Benchmark for cubic BaZrO3

Electronic dielectric constant
- calculated, HSE06+D3: 4.26
- calculated, BLYP: 4.74
- calculated, r²SCAN: 4.48
- calculated, r2SCANh: 4.28
- calculated, r2SCAN shifted to the HSE06 gap: 4.14
- calculated, PBE: 4.87
- calculated, r2SCAN+D3: 4.48
- calculated, r2SCAN0: 4.04
- calculated, PBEsol: 4.933
- calculated, HSE06: 4.25
- calculated, LDA: 4.922
- calculated, PBE0: 4.22
- calculated, r2SCAN, on the r2SCAN+D4 structure: 4.48
- calculated, HSEsol: 4.29
- expt.: 4

Formation energy
- calculated, BLYP: -3.422 eV/atom
- calculated, r2SCAN+D3: -3.643 eV/atom
- calculated, r2SCAN+D4: -3.646 eV/atom
- calculated, PBEsol: -3.381 eV/atom
- calculated, optB86b-vdW: -3.528 eV/atom
- calculated, PBE0: -3.446 eV/atom
- calculated, B3LYP: -3.593 eV/atom
- calculated, HSE06: -3.419 eV/atom
- calculated, vdW-DF-cx: -3.47 eV/atom
- calculated, PBE: -3.289 eV/atom
- calculated, r²SCAN: -3.596 eV/atom
- calculated, revTPSS: -3.354 eV/atom
- calculated, r2SCANh: -3.621 eV/atom
- calculated, LAK: -3.667 eV/atom
- expt.: -423.2 kcal/mol, or -3.67 eV/atom (formation enthalpy, 298 K)
- expt.: -1780 kJ/mol, or -3.689 eV/atom (formation enthalpy, 298 K, Barin's thermochemical tables)
- expt.: -1780 kJ/mol, or -3.68 eV/atom (formation enthalpy, cubic perovskite, powder, 298.15 K, emf third-law analysis combined with binary oxide data)

Shear modulus
- calculated, PBE: 92.72 GPa
- calculated, PBE0: 102 GPa
- calculated, HSE06: 102 GPa
- calculated, MS2: 99.3 GPa
- calculated, SCAN: 101 GPa
- calculated, r2SCAN+rVV10: 103 GPa
- calculated, HSE06+D3: 108 GPa
- calculated, r²SCAN: 101 GPa
- calculated, WC: 100.8 GPa
- calculated, PBEsol: 98.28 GPa
- calculated, PET-OMat-S (machine-learned potential): 91.49 GPa
- calculated, RPBE: 86.8 GPa
- calculated, LDA: 104 GPa
- calculated, r2SCAN0: 107 GPa
- expt.: 97.2 GPa (polycrystal, 96% dense, 298 K)
- expt.: 103 GPa

Density
- calculated, HSE06+D3: 6.38 g/cm³
- calculated, r2SCAN+rVV10: 6.23 g/cm³
- calculated, r2SCANh: 6.22 g/cm³
- calculated, B3LYP: 6.06 g/cm³
- calculated, r²SCAN: 6.176 g/cm³
- calculated, PBE: 6.067 g/cm³
- calculated, r2SCAN0: 6.27 g/cm³
- calculated, HSE06: 6.23 g/cm³
- calculated, PBE0: 6.23 g/cm³
- calculated, LDA: 6.375 g/cm³
- calculated, PBEsol: 6.277 g/cm³
- calculated, HSEsol: 6.37 g/cm³
- expt.: 6.26 g/cm³ (cubic, theoretical density)
- expt.: 6.23 g/cm³ (cubic perovskite, theoretical density)
- expt.: 6.24 g/cm³ (cubic perovskite)
- expt.: 6.232 g/cm³ (perovskite type, X-ray cell volume)

Band gap
- calculated, LDA: 3.12 eV
- calculated, PBEsol: 3.16 eV
- calculated, r²SCAN: 3.72 eV
- calculated, GW (G₀W₀@r2SCAN): 5.16 eV
- calculated, HLE17, on the r2SCAN structure: 3.62 eV
- calculated, GW (G₀W₀@HSE06): 5.18 eV
- calculated, mBJ: 4.13 eV
- calculated, GW (G₀W₀@PBE): 4.60 eV
- calculated, BEEF-vdW: 3.25 eV
- calculated, r2SCAN with spin-orbit coupling, on the r2SCAN structure: 3.70 eV
- calculated, r2SCANh: 4.58 eV
- calculated, QSGW, on the r2SCAN structure: 6.41 eV
- calculated, PBE0: 5.45 eV
- calculated, GW (G₀W₀@PBEsol): 4.69 eV
- expt.: 5.0 eV (perovskite, powder, optical spectroscopy)
- expt.: 5.3 eV (cubic perovskite)
- expt.: 4.8 eV (cubic perovskite, powder, UV-visible spectroscopy)
- expt.: 5.33 eV (cubic perovskite)

Volume
- calculated, r²SCAN: 14.87 Å³/atom
- calculated, PET-OMAD-S (machine-learned potential): 14.64 Å³/atom
- calculated, r2SCAN+D3(BJ)-ATM: 14.78 Å³/atom
- calculated, LAK: 15.24 Å³/atom
- calculated, MS2: 14.8 Å³/atom
- calculated, r2SCANh: 14.78 Å³/atom
- calculated, PBE0: 14.74 Å³/atom
- calculated, r2SCAN+rVV10: 14.75 Å³/atom
- calculated, HSE06: 14.74 Å³/atom
- calculated, vdW-DF2: 15.8 Å³/atom
- calculated, LDA: 14.33 Å³/atom
- calculated, PBE: 15.14 Å³/atom
- calculated, SevenNet-l3i5+D3(BJ) (machine-learned potential): 15.16 Å³/atom
- calculated, PBEsol: 14.63 Å³/atom
- expt.: 14.73 Å³/atom (diffraction)

Lattice constant a
- calculated, r2SCANh: 4.196 Å
- calculated, revPBE: 4.252 Å
- calculated, PBE0: 4.192 Å
- calculated, PBEsol: 4.182 Å
- calculated, BEEF-vdW: 4.239 Å
- calculated, HSE06: 4.192 Å
- calculated, PBE: 4.229 Å
- calculated, SCAN: 4.203 Å
- calculated, LDA: 4.153 Å
- calculated, MS2: 4.198 Å
- calculated, HSEsol: 4.162 Å
- calculated, vdW-DF3-opt2: 4.199 Å
- calculated, r2SCAN+D3: 4.194 Å
- calculated, r²SCAN: 4.205 Å
- expt.: 4.19 Å
- expt.: 4.2 Å (cubic perovskite)

Static dielectric constant
- calculated, r²SCAN: 54.12
- calculated, PBEsol: 74.13
- calculated, BLYP: 86
- calculated, r2SCAN+D4: 53.3
- calculated, PBE+D3: 68.7
- calculated, HSE06: 55.1
- calculated, LDA: 59.55
- calculated, r2SCAN+D3(BJ)-ATM: 51.58
- calculated, PBE: 72.43
- calculated, SG4: 70.96
- calculated, PBE0: 53.7
- calculated, revPBE+D3: 68.3
- calculated, revPBE: 97.3
- calculated, HSE06+D3: 46.8
- expt.: 43 (perovskite, 298 K)

Poisson's ratio
- calculated, PET-OMat-S (machine-learned potential): 0.243
- calculated, PBE0: 0.244
- calculated, BEEF-vdW: 0.239
- calculated, LDA: 0.252
- calculated, MACE-MPA-0 (machine-learned potential): 0.26
- calculated, r²SCAN: 0.244
- calculated, optB86b-vdW: 0.245
- calculated, rev-vdW-DF2: 0.244
- calculated, B3LYP: 0.243
- calculated, HSE06: 0.244
- calculated, PBEsol: 0.249
- calculated, PBEsol+U: 0.25
- calculated, r2SCAN+rVV10: 0.245
- calculated, PBE: 0.243
- expt.: 0.31
- expt.: 0.237 (polycrystal, 96% dense, 298 K)

Highest zone-center phonon (calculated without LO-TO splitting)
- calculated, PET-MAD, harmonic, on a structure that the potential relaxed and DFT didn't: 485 cm⁻¹
- calculated, LDA: 523.9 cm⁻¹
- calculated, CHGNet 0.3.0 (machine-learned potential): 467.7 cm⁻¹
- calculated, r²SCAN: 495 cm⁻¹
- calculated, PBE: 470.1 cm⁻¹
- calculated, LAK: 479 cm⁻¹
- calculated, revPBE+D3: 491 cm⁻¹
- calculated, SevenNet-l3i5 (machine-learned potential): 471.8 cm⁻¹
- calculated, B3LYP: 480 cm⁻¹
- calculated, SCAN: 495 cm⁻¹
- calculated, rigid-ion Morse (force field): 814.6 cm⁻¹
- calculated, HSE06: 496 cm⁻¹
- calculated, PBE0: 498 cm⁻¹
- calculated, PBEsol: 502 cm⁻¹
- expt.: 516 cm⁻¹ (cubic perovskite, single crystal, infrared reflectivity with Kramers-Kronig analysis)
- expt.: 520 cm⁻¹ (cubic perovskite, ceramic, IR spectroscopy)